Simulation summary

orthorhombic Ge6Si5Sn [Pmm2], Al incorporated on the Si sublattice (site 2 of 3), 1 in 10; LDA; computed widest gap near the Fermi level: 0.284 eV; computed gap between filled and empty levels: 0.000 eV
trigonal Mo4S7Se [P3m1], As incorporated on the S sublattice (site 3 of 7), 14.3% As; PBE+D3(BJ); computed widest gap near the Fermi level: 0.415 eV; computed gap between filled and empty levels: 0.000 eV
monoclinic NaO8V3 [P21/m]; HSEsol; computed widest gap near the Fermi level: 2.895 eV; computed gap between filled and empty levels: 2.895 eV
monoclinic Br5ClLa2 [Pm]; PBEsol; mean distance from Cl to its 3 nearest neighbours: 2.958 Å; mean distance from Br to its 3 nearest neighbours: 3.081 Å
B2 IrLu [Pm-3m], neutral missing Ir atom, 32-atom cell; r²SCAN (remark: doubtful: the average over energy may be far from the value at the Fermi level itself, and can even change the other way); density of states within about 0.4 eV of the Fermi level: 0.408 states/eV per atom
Ni4InSb [P-6m2]; PBE; density of states within about 0.2 eV of the Fermi level: 0.612 states/eV per atom
tetragonal HfO4Zr(100) surface [I-4m2], 4.0 Å film; HSE06; computed smallest direct gap: 6.402 eV
orthorhombic CsSi [Cmcm]; SCAN; density of states within about 0.2 eV of the Fermi level: 0.546 states/eV per atom; mean Fermi velocity: 3.374 10⁵ m/s
PbCdTe2 [P63mc], sheet, 1 layer; HSE06; computed band gap: 0.34 eV
B1 CaTe(110) surface, 8.9 Å film; PBE+D3(BJ); electron affinity: 2.87 eV [experiment: CaTe (Fm-3m): electron affinity 3.53 eV (temperature dependence of conductivity and thermionic emission)]
orthorhombic Br3PbTl [Pnma]; PBE; density: 5.979 g/cm³; mean distance to the nearest neighbour: 3.114 Å; lattice constant a: 9.505 Å; lattice constant b: 4.500 Å; lattice constant c: 16.92 Å; mean distance from Tl to its 9 nearest neighbours: 3.656 Å
monoclinic MgO6Zn5 [Cm], Al incorporated on the Zn sublattice (site 1 of 5), 1 in 15; r²SCAN; computed widest gap near the Fermi level: 1.628 eV; computed gap between filled and empty levels: 0.000 eV